Pb5Se4Te (C2/m) by HISS+SOC => calculated band gap 0.31 eV
Al2OsTi (F-43m) by HSE06 => calculated band gap 0.77 eV
SnCdAg2Br6 (R3), keeping the Na2CdSnBr6 lattice by Hartree-Fock => calculated band gap 9.02 eV
In2AuPtTi2 (P-6m2) by HSE06 => calculated band gap 0.00 eV
LiFeZr2O6 (R3) by HSE06 => calculated band gap 3.85 eV
SnMn2S4 (Cmmm), [010], [100] shear strain component = +1.5% by OFR2 => calculated band gap 0.37 eV
CoTaSi (F-43m) by GAM => calculated band gap 1.31 eV
antifluorite Ca2Ge, -0.75% biaxial strain parallel to (001) by HSE06 => calculated band gap 0.99 eV
Al2Pt4ScY (P-6m2) by HSE06 => calculated band gap 0.00 eV
Ga6InP7 (R3m), -2% biaxial strain parallel to (0001) by HSE06 => calculated band gap 1.75 eV
Ga2Sc2Y3N7 (I4/mmm), keeping the Y3Sc2In2N7 lattice by HSE12s => calculated band gap 1.36 eV
Al4BP5 (R3m) by HSE06 => calculated band gap 1.96 eV
PS (C2/c), under 4 GPa pressure by r2SCAN => calculated band gap 1.73 eV
TiSiCSn (R3m) by r2SCAN => calculated band gap 0.00 eV
TaRh5 (P-62m) by r2SCAN => calculated band gap 0.00 eV
LaRh2Si2C (I4/mmm), on the lattice of LaRh2Si2N by HSE06 => calculated band gap 0.00 eV
ZrAuAl (P63mc), on the lattice of ZrAuGa by r2SCAN-L => calculated band gap 0.00 eV
HfCu2P2 (P-3m1), under 8 GPa pressure by r2SCAN+rVV10 => calculated band gap 0.00 eV
Al2GaAs3 (C222) by PBEsol => calculated band gap 1.24 eV
A15 IrV3, under uniaxial strain of -3% in the [001] direction by r2SCAN+SOC => calculated band gap 0.00 eV; vs observed: unstrained IrV3 (A15, Pm-3n): band gap 0 eV (a metal, no gap)
KInS (P21/m), +1% biaxial strain in the (001) plane by HSE06 => calculated band gap 1.37 eV
Li3PO4 (I-42m) by LDA => calculated band gap 6.26 eV; vs observed: Li3PO4 (γ, Pnma): band gap 8.0 eV (single crystal)
AlB2-type ZrB2 (P6/mmm) by WC => calculated band gap 0.00 eV
Zr4CO3 (P2/m) by r2SCAN => calculated band gap 0.00 eV
TaTi3C (Pm-3m) by HSE06 => calculated band gap 0.00 eV
two-layer pseudowollastonite (CaSiO3) by HSE06 => calculated band gap 6.47 eV
ZnHgSe2 (P-4m2), under 3 GPa pressure by LDA => calculated band gap 0.00 eV
Ag3Na3Sb2 (R-3m), +2% uniaxial deformation along [0001], cell otherwise fixed by r2SCAN+rVV10 => calculated band gap 0.64 eV
Ti2TaZrN4 (I4/mmm) by HISS+SOC => calculated band gap 0.00 eV
AlAgSe2 (P3m1), under uniaxial strain of +0.75% in the [1-100] direction by GW (G₀W₀@HSE06) => calculated band gap 2.21 eV; vs observed: unstrained AlAgSe2 (I-42d): band gap 2.55 eV
C3ClN (P21/m) by RS-DDH => calculated band gap 6.68 eV
HfSi3C4 (Amm2), keeping the TiSi3C4 lattice by LC-ωPBE => calculated band gap 6.59 eV